DFT results

We ran MACE-MPA-0 (machine-learned potential) on BaAl₂TiO₆ (space group P4/mmm) (remark: without LO-TO splitting) and found that its ω_max(Γ) is 895 cm⁻¹. When AgCuIn₂Se₄ (space group Aem2) is calculated with PET-OMat-S (machine-learned potential), the bulk modulus is 47 GPa. We ran PET-MAD-S 1.6 (machine-learned potential) on Ga3AlSb2As2 (space group Cm) and found that its volume per atom is 26 Å3/atom. When ScInGaN₃ (space group C2/c) is calculated with PET-MAD-S 1.6 (machine-learned potential), the volume per atom is 11 Å3/atom. When WZr₄C₅ (space group R3̄m) (in the unit cell of WTi₄C₅) is calculated with PBE, the avg. NN distance rNN is 2.159 Å and the average Zr-site bond length (6 nearest neighbors) is 2.188 Å. We ran Stillinger-Weber (force field) on Hg₆SSe₂Te₃ (space group P3m1) and found that its c44 is 15.03 GPa, its VRH Poisson's ratio is 0.348, its longitudinal sound speed in the polycrystalline material is 2.927 km/s, its polycrystalline shear wave velocity is 1.413 km/s and its ΘD (elastic) is 151.9 K. Experimentally, Mo (Im-3m) has a density of 10.2 g/cm³ (bcc, 298 K) and a = 3.147 Å (bcc, 298 K). When Mo (space group Im-3m) is calculated with PBEsol, the volumetric mass density is 10.40 g/cm3, the avg. NN distance rNN is 2.710 Å, the lattice constant a is 3.129 Å and the average Mo-site bond length (8 nearest neighbors) is 2.710 Å. When SiGeN2F2 (space group Cmmm) is calculated with r2SCAN+D3(BJ), the computed E_gap is 1.9 eV. Measurements on PbSnO3 (Fd-3m) find a volume of 15.39 Å³/atom (diffraction). We ran PBEsol on cubic perovskite PbSnO₃ and found that its volume per atom is 14 Å3/atom. When β-Nb2N (space group P-31m) (-3.6% biaxial strain in the (0001) plane) is calculated with PBE (remark: doubtful: the k-mesh, or the interpolation on it, may be too coarse), the DOS within ~0.2 eV of EF is 0.372 states/eV per atom. When WSeS (space group P6̄m2) ((0001) biaxial strain, ε = -1.2%) is calculated with LDA, the reciprocal of the direction-averaged inverse hole effective mass is 0.864 m0. Experiment gives RbCdCl3 (Pnma) a volume of 26.90 Å³/atom (diffraction). When cubic RbCdCl₃ (space group Pm3̄m) is calculated with PW91, the volume per atom is 29 Å3/atom. When TaWAs₂ (space group Pmm2) ((100) biaxial strain, ε = -2.4%) is calculated with PET-OMat-S (machine-learned potential), the volume per atom is 17 Å3/atom. When a free-standing 2D crystal of GaSb is calculated with PET-OMAD-S (machine-learned potential), the minimum optical phonon frequency ω_min at the Γ point (imaginary modes negative) is -76.53 cm⁻¹. We ran PBE on AgAl₃ (space group P6̄m2) and found that its lattice constant a is 2.900 Å, its c-axis lattice parameter is 9.252 Å, its volumetric mass density is 4.654 g/cm3 and its avg. NN distance rNN is 2.843 Å. We ran r2SCAN on B3PAs2 (space group Imm2) (+1.6% biaxial strain in the (100) plane) and found that its minimum optical phonon frequency ω_min at the Γ point (imaginary modes negative) is 189.7 cm⁻¹.